Calculated properties

trigonal CMoSiV (P3m1) / GGA-PBE / density of electronic states g(E) within roughly 0.2 eV on either side of the Fermi level 0.752 states/eV per atom / avg. Fermi velocity vF 2.479 10⁵ m/s
niccolite (AsNi), (0001) plane strained biaxially by -3% / GGA-PBE / mean atomic volume 14 Å^3/atom [experiment: unstrained AsNi (P63/mmc): volume 14.07 Å³/atom (diffraction)]
monoclinic ordered Sn0.5Si0.5O2 (C2), under 4.5 GPa / PBE0@PBE / calculated band-gap energy 5.3 eV
cubic Mg2Pb (Fm-3m), uniaxial strain ε = +1.5% along [001] / PET-OMat-S (machine-learned potential) / strain energy per atom 0.891 meV/atom / uniaxial normal stress (compression negative) 0.708 GPa
trigonal AuNiPdSn (P3m1), (11-20) plane strained biaxially by +2.4% / GGA-PBE / calculated band-gap energy 0.0 eV
orthorhombic O6Si2Sn (C222), uniaxial strain ε = +2% along [010] / PET-OMat-S (machine-learned potential) / mean atomic volume 17 Å^3/atom
half-Heusler PdSnZr / GGA-PBE / calculated smallest direct gap 1.027 eV
rock-salt NZr / MACE-MPA-0 (machine-learned potential) / mean atomic volume 12 Å^3/atom [experiment: volume 11.99 Å³/atom (diffraction)]
hexagonal N2TaZr (P-6), lattice parameters set to TaVN2 values / GGA-PBE / density of electronic states g(E) within roughly 0.4 eV on either side of the Fermi level 0.321 states/eV per atom
Co5Cu (P-3m1), -0.8% biaxial strain in the (0001) plane / GGA-PBE / relative change in the (0001) interplanar spacing 0.461 %
ZrSi7C8 (P3m1) / GFN1-xTB (tight binding) / electron band mass 4.38 m_0
triclinic GaGeO7ScSi (P1), (001) plane strained biaxially by -3% / LDA / electron band mass 0.47 m_0